DFT results

[r2SCAN] Ca2Si5N8 [Cc]: enthalpy of formation = -1.4 eV atom⁻¹
[r2SCAN+rVV10] PtSnS3 [Pnma, #62]: calculated density = 6.58 g/cc, atomization energy per atom = 4.20 eV atom⁻¹, density of states at the Fermi energy = 0.065 per eV per atom
[GW (G₀W₀@r2SCAN)] CaMg2N2 [P-3m1, #164], start: r²SCAN: calculated energy band gap = 3.8 eV [measured: band gap = 3.2 eV (trigonal P-3m1, powder, 300 K, diffuse reflectance)]
[r2SCAN] Ba7Ru2O12 [P21212]: calculated density = 6.08 g/cc, E_hull (compound itself excluded from the hull) = 37 meV per atom, atomization energy per atom = 5.30 eV atom⁻¹
[rev-vdW-DF2] Ga2As2Te5 [P-3m1, #164]: cell volume per atom = 29 Å3/atom
[PBEsol] Y2GaAl5 [P4/mmm, #123]: calculated density = 4.24 g/cc, E_hull (compound itself excluded from the hull) = 12 meV per atom, density of states at the Fermi energy = 0.33 per eV per atom
[r2SCAN+D4] BiSeBr [Pnma]: K_0 = 19 GPa
[r2SCAN] RbGeCl3 [Pnma, #62]: calculated density = 3.16 g/cc, E_hull (compound itself excluded from the hull) = 51 meV per atom, atomization energy per atom = 3.17 eV atom⁻¹
[r2SCAN] TlYO3 [Ibca, #73] (remark: without LO-TO splitting): ω_max(Γ) = 576 cm⁻¹
[r2SCAN] ScTiN2 [I41/amd, #141]: enthalpy of formation = -2.0 eV atom⁻¹
[r2SCAN+rVV10] AlSbB2O6(31-1) slab [C2/c, #15]: E_surf = 0.6 J m-2
[HSE06] CdZnSb4 [F222, #22]: calculated smallest direct band-gap energy E_g,dir = 0.57 eV
[r2SCAN+U] Na2NiTiO4 [Pbcm]: elastic shear modulus = 72 GPa, elastic modulus = 182 GPa
[PBEsol] Nb3W [Fm-3m, #225]: cell volume per atom = 17 Å3/atom
[r2SCAN] zircon-type ZrSiO4, temperature: 300: c-axis κ_lat at 300 K from first-principles Boltzmann transport (r²SCAN) = 24.18 W/(m K), lattice heat conductivity over linear thermal expansivity (λ_lat/α) at 300 K with the r2SCAN functional = 7.55 MW/m [measured: thermal conductivity = 0.0392 W/(cm K) (zircon, single crystal, along c, 318.8 K, natural crystal with some impurity)]
[r2SCAN] Ca3Y2C10 [Immm, #71]: calculated density = 3.13 g/cc, E_hull (compound itself excluded from the hull) = 85 meV per atom, atomization energy per atom = 6.26 eV atom⁻¹, density of states at the Fermi energy = 0.15 per eV per atom
[r2SCAN+rVV10] MgGeN2 [Pca21, #29]: lattice thermal conductivity along the a axis at 300 K from the Boltzmann transport equation with r2SCAN = 48.75 W/(m K), r2SCAN lattice thermal conductivity κ_L in the b direction at 300 K from the phonon Boltzmann equation = 49.49 W/(m K), c-axis κ_lat at 300 K from first-principles Boltzmann transport (r²SCAN) = 45.23 W/(m K), phonon mean free path at 50% cumulative lattice thermal conductivity at 300 K (BTE, r2SCAN) = 255.1 nm, isotopically pure average lattice thermal conductivity at 300 K (r2SCAN, BTE) = 52.20 W/(m K), fractional four-phonon contribution to the inverse lifetime of heat-carrying phonons at 300 K from Boltzmann transport theory at the r2SCAN level = 1.6 %
[r2SCAN] GaSi4As(103) slab [P212121, #19] (remark: may be polar): E_surf = 1.2 J m-2
[r2SCAN] Ca3Mg6Ge2Si3 [P63/m]: net magnetic moment μ = 0.0 μB/atom
[r2SCAN+rVV10] Rb3Li4Mg4H5F10 [Cmmm]: net magnetic moment μ = 0.0 μB/atom
[AMSET (on r2SCAN's bands)] MgTlAlGeAs4 [I-4, #82], wavelength: 630, thickness: 600, diameter: 10, bias: 0.5, gap: HSE06, bands: semilocal: photodiode electron mobility μ_n = 1870.8 cm²/Vs, hole mobility in the photodiode = 98.3 cm²/Vs
[r2SCAN] Pt5P5HS5Cl2 [Pc], (100) surface: E_surf = 0.1 J m-2
[r2SCAN+rVV10] Ho3AsSeS [P63mc]: color coordinate difference a* − b* = 3.0
[HSE06] CsAlSi7P2 [P21/m]: enthalpy of formation = -0.2 eV atom⁻¹
[phonons at Γ and the response to a field (r2SCAN)] AgCu5O3 [P-3m1, #164], temperature: 600, bands: hse06, carriers: holes, doping: 19: AMSET input static dielectric constant ε_0 = 9.7, effective polar-optical-phonon (POP) energy = 19 meV
[r2SCAN] Ba2AuSn16 [C2/m, #12]: cell volume per atom = 37 Å3/atom
[r2SCAN] Rb10O [P4/m, #83], non-spin-polarized: calculated energy band gap = 0.0 eV
[strained cells' stresses (r2SCAN)] beta′-MoO3 [P21/c, #14], temperature: 900, bands: hse06, carriers: electrons, doping: 19: longitudinal modulus C_L as entered in AMSET = 90 GPa
[r2SCAN+rVV10] TiHg2 [P6/mmm, #191]: site magnetic moment (max.) = 1.36 μ_B, μ_0M = 0.00 T, magnitude of the spin polarisation P at the Fermi energy = 0.00 %, energetic preference for ferromagnetism over the lowest-lying alternative ordering = -16 meV per magnetic atom
[r2SCAN, with independent particles] NbWGeSi3 [P4mm, #99]: extinction coefficient k of the film at 365 nm = 2.62, thin-film refractive index (n) at λ = 365 nm = 3.95
[r2SCANh] SrSn3S4 [R3, #146]: enthalpy of formation = -1.0 eV atom⁻¹
[r2SCAN+rVV10] Pt3Te26 [C2/m, #12]: enthalpy of formation = 0.0 eV atom⁻¹